Computed values

crystal; space group; system; method; remark; result; experimental value
MgVRu2; P4/mmm, no. 123; -; PBEsol; -; "average DOS within approximately ±0.2 eV of the Fermi level 0.689 states/eV per atom; average Fermi velocity 3.780 10⁵ m/s; GH 84.85 GPa; VRH-averaged elastic modulus E 219.8 GPa; elastic constant C11 339.0 GPa; elastic constant C12 136.7 GPa"; -
La2FeSnO6; R-3; Y substituting for La, 1 in 6; HSE06; "not the ground state; doubtful"; computed widest gap in the density of states around EF 2.697 eV; -
Hf3Ti7Ga3Sb3; P-62m, no. 189; -; WC; -; average DOS within approximately ±0.4 eV of the Fermi level 0.776 states/eV per atom; -
PbGe4O9; C2, no. 5; V_Ge^{0} (site 1 of 3), 28-atom simulation cell, with respect to the elemental phases; r2SCAN+rVV10; -; ΔEf 12.1 eV; -
Mg4Sn3; Immm, no. 71; Sn_Mg^{0} (next to 7 Mg and 5 Sn), 35-atom supercell, Mg-rich conditions; MACE-MPA-0 (machine-learned potential); -; ΔEf 0.4 eV; -
InGaS2; Cm, no. 8; 2D form, layer count 3; r2SCAN+rVV10; -; computed bandgap 2.0 eV; -
Nb2TiVO8; Cmmm; (010) surface, 10.0 Å film; PBEsol; doubtful: the cells may differ in a second way, such as a distortion that only some of them made, so their differences needn't come from the stated change; net spin moment 0.2 μB per atom; -
SrPd2GaSi(100) surface; P4/nmm, no. 129; 4.3 Å thick film; HSE03; -; average DOS within approximately ±0.2 eV of the Fermi level 0.326 states/eV per atom; -
Mg3BN3; P4/mmm, no. 123; V_Mg^{0} (4-fold site), 56-atom simulation cell, with respect to the elemental phases; PET-OMat-S (machine-learned potential); -; ΔEf 4.1 eV; -
Si4PN3; C2/m, no. 12; -; r2SCAN; doubtful: the gap is so narrow that the bands may be inverted; harmonic mean of the directional hole effective masses 0.314 mₑ; -
chalcopyrite AgAlTe2; -; Sn_Te, site fraction 1/16; M05-2X; -; computed energy separation between the highest filled and lowest empty states 3.429 eV; -
Hf2Nb2WC5; R3m; Ge substituting for C (next to 6 Hf), 1 in 20; r2SCAN+SOC; -; energy of substitution 4.2 eV; -
PtNi3Al4; I4/mmm, no. 139; V_Al^{0}, 32-atom simulation cell; r2SCAN; -; "average outward relaxation of the first-neighbor shell around the defect -0.022 Å; maximum atomic displacement in the host lattice 0.079 Å"; -
MgCoZn11; P-1, no. 2; -; r2SCAN; -; average DOS within approximately ±0.4 eV of the Fermi level 0.330 states/eV per atom; -
Mg2CdHgTe4; I-4, no. 82; Bi_Te, site fraction 1/16; HISS; doubtful; "computed widest gap in the density of states around EF 1.145 eV; total magnetization of the cell 1 μ_B; largest local magnetic moment (spin contribution) 0.295 μ_B"; -
Ti2Ni2Cu2InAl; P-4m2, no. 115; W_Ti (14-fold site), site fraction 1/8; r2SCAN; -; average DOS within approximately ±0.4 eV of the Fermi level 0.405 states/eV per atom; -
TaW5(100) surface; C2/m, no. 12; 19.0 Å thick film; LDA; doubtful: it includes the strain energy of another functional's geometry; surface energy per unit area 4.7 J/m²; -
Ba2BiTaO6; R-3, no. 148; Zr_Ta, site fraction 1/4; HSE06; doubtful: it includes the strain energy of another functional's geometry; energy of substitution 0.9 eV; -
TiReMoS3Se3; Cm, no. 8; -; r2SCAN+D3(BJ); -; "average DOS within approximately ±0.4 eV of the Fermi level 0.168 states/eV per atom; energy relative to the composition-weighted average of TiMo2S3Se3 and TiRe2S3Se3 in their Cm forms -29.06 meV per atom"; -
SrCaY4S8; R3m, no. 160; O_i^{0}, 28-atom simulation cell; HSE06; -; "computed widest gap in the density of states around EF 3.510 eV; computed energy separation between the highest filled and lowest empty states 3.510 eV"; -
CdSn2O2Br2; C2/m, no. 12; 2D form, layer count 3; r2SCAN-L; -; EA 3.5 eV; -
Ir5Pt(100) surface; Cmmm, no. 65; 7.7 Å thick film; MS0; doubtful; average DOS within approximately ±0.2 eV of the Fermi level 1.343 states/eV per atom; -
CuInCr4S8; F-43m, no. 216; -; PBEsol; -; cell length a 9.962 Å; a = 10.06 Å (A-site ordered cubic spinel, 300 K, synchrotron powder XRD)
CaVCrB6; Imm2, no. 44; -; r2SCAN; -; formation energy per atom -0.5 eV/atom; -
Mg2CoIrSn2; P-4m2, no. 115; -; r2SCAN; -; cell volume per atom 19 Å^3/atom; -
ScMnGe; I4/mmm; -; r2SCAN; -; "average DOS within approximately ±0.2 eV of the Fermi level 0.829 states/eV per atom; spin polarization ratio near the Fermi energy -31.77 %; largest local magnetic moment (spin contribution) 3.677 μ_B"; -
HfIr5Al4; P4/mmm; (110) surface, 4.2 Å film; r2SCAN; -; surface energy per unit area 2.4 J/m²; -
Ti3Ni4; R-3, no. 148; Hf_Ni (14-fold site), site fraction 1/16; PBEsol; -; average DOS within approximately ±0.4 eV of the Fermi level 1.099 states/eV per atom; -
Sr3Ca5; R-3m, no. 166; V_Sr^{0} (next to 3 Ca and 9 Sr), 32-atom simulation cell; r2SCAN; -; average DOS within approximately ±0.4 eV of the Fermi level 1.129 states/eV per atom; -
Zr4InC2S; P-6m2, no. 187; -; SevenNet-0 (machine-learned potential); -; bulk modulus B 129 GPa; -
AlFe19Si12; Amm2; -; r2SCAN; -; "average DOS within approximately ±0.4 eV of the Fermi level 0.623 states/eV per atom; spin polarization ratio near the Fermi energy -55.39 %; largest local magnetic moment (spin contribution) 2.311 μ_B"; -
VTaNbC3; I4mm, no. 107; -; r2SCAN; -; formation energy per atom -0.6 eV/atom; -